Computed values

When trigonal AgC2N3 (space group P3121) (+4.5% shear strain between [0001] and [11-20]) is calculated with HSE, the computed min. direct gap is 4.614 eV.
We ran HSE on LiYPdPb (space group F-43m) (on the lattice of LiYPdSn) and found that its computed min. direct gap is 1.019 eV.
We ran GAM on Cd4ZnS4Te (space group Imm2) and found that its computed min. direct gap is 0.576 eV.
We ran HSE on Ra2Zn4AsP3 (space group Amm2) and found that its computed min. direct gap is 1.081 eV.
When ordered Ga0.25Al0.75N (space group Amm2) (-1.5% biaxial strain in (001), no Poisson relaxation) is calculated with HSE, the computed min. direct gap is 4.546 eV. As measured, Ga0.25Al0.75N (alloy, wurtzite, P63mc) has a band gap of 5.25 eV (film, 300 K, deep-UV photoluminescence).
When 6H-carborundum (space group P63mc) (+2.4% (0001) biaxial strain) is calculated with HSE, the computed min. direct gap is 4.123 eV. Measurements on unstrained SiC (3C, F-43m) find a smallest direct gap of 6.0 eV (298 K).
We ran GGA-PBEsol on Ca3NF3 (space group Pm-3m) and found that its computed min. direct gap is 2.133 eV.
We ran HSE on GeZr3O8 (space group I-42m) (using the HfZr3O8 cell parameters) and found that its computed min. direct gap is 5.741 eV.
We ran r²SCANh on CsCdSb (space group P63/mmc) and found that its computed min. direct gap is 0.857 eV.
When RbTlCuAuI4 (space group C2) (+1% uniaxial strain along [100], other dimensions held) is calculated with GGA-PBEsol, the computed min. direct gap is 2.308 eV.
When ordered GaP0.5As0.5 (space group Pmn21) is calculated with r²SCAN+D4+SOC, the computed min. direct gap is 1.527 eV. In experiments on GaP0.5As0.5 (alloy, F-43m), the smallest direct gap is 2.04 eV (polycrystal, 1e+17 carriers per cm³, 300 K, electroreflectance).
We ran GW (G₀W₀@PBE) on MgZrIrAl (space group F-43m) and found that its computed min. direct gap is 1.603 eV.
We ran TASK on Cd3STe2 (space group Imm2) (-1% biaxial strain in the (001) plane) and found that its computed min. direct gap is 1.788 eV.
When Li2SnS3 (space group Imm2) is calculated with HSE, the computed min. direct gap is 2.727 eV. As measured, Li2SnS3 (monoclinic, C2/c) has a band gap of 2.38 eV.
When Ca2Sn3O8 (space group C2/m) (-1% uniaxial strain along [010]) is calculated with DD-r²SCANH, the computed min. direct gap is 6.128 eV.
When Cs2TiBr5I (space group I4mm) is calculated with optPBE-vdW, the computed min. direct gap is 1.125 eV.
We ran GGA-PBEsol on CaInCl3 (space group Cmcm) and found that its computed min. direct gap is 3.446 eV.
When 3R-silver aluminium oxide is calculated with LDA (VWN), the computed min. direct gap is 2.797 eV.
When Ra2SrCaBr8 (space group C2/m) (under uniaxial strain of +2% in the [010] direction) is calculated with GGA-PBEsol, the computed min. direct gap is 4.184 eV.
When PbHg3ZnS5 (space group R3m) is calculated with HSE, the computed min. direct gap is 0.947 eV and the directional harmonic mean hole mass ⟨1/mh*⟩⁻¹ is 0.320 m_e.
We ran TASK on orthorhombic silicon(IV) sulfide (+3% strain along [100], no Poisson relaxation) and found that its computed min. direct gap is 4.670 eV.
We ran SCAN on MgZnO2 (space group R3m) (-4.5% uniaxial strain along [11-20], other dimensions held) and found that its computed min. direct gap is 2.162 eV. In the lab, MgZnO2 (alloy, P63mc) shows a band gap of 4.5 eV (film).
We ran HSE on Rb2S (dirubidium sulfide) (space group Fm-3m) (using the K2S cell parameters) and found that its computed min. direct gap is 3.814 eV.
We ran DFT-LDA on MgCdSe2 (space group P-4m2) (+0.75% biaxial strain in the (100) plane) and found that its computed min. direct gap is 1.238 eV.
When RuPSe (space group P21/c) (+2.25% biaxial strain in (001), no Poisson relaxation) is calculated with TASK, the computed min. direct gap is 0.949 eV.
When Na3As-type trisodium antimonide (pressure: 8 GPa) is calculated with GW (G₀W₀@HSE06), the computed min. direct gap is 2.276 eV. When Na3Sb (α, P63/mmc) at ambient pressure is measured, the band gap is 1.1 eV.
When ScAsS2 (space group P1) is calculated with r²SCANh, the computed min. direct gap is 2.027 eV.
When BeCN2 (space group I-4m2) (+2% strain along [001], no Poisson relaxation) is calculated with HSE, the computed min. direct gap is 5.314 eV.
We ran OFR2 on ordered ZnS0.5Se0.5 (space group P3m1) (-0.5% (0001) biaxial strain) and found that its computed min. direct gap is 1.707 eV.
When BaYCuS3 (space group Cmcm) (shear strain of +3.38% between the [001] and [010] directions) is calculated with r²SCAN, the computed min. direct gap is 1.582 eV.
We ran r²SCAN+D3(BJ) on Na2ThBr6 (space group P-31m) and found that its computed min. direct gap is 4.481 eV.
We ran DFT-LDA on CaInGaTe4 (space group I-4) and found that its computed min. direct gap is 0.752 eV.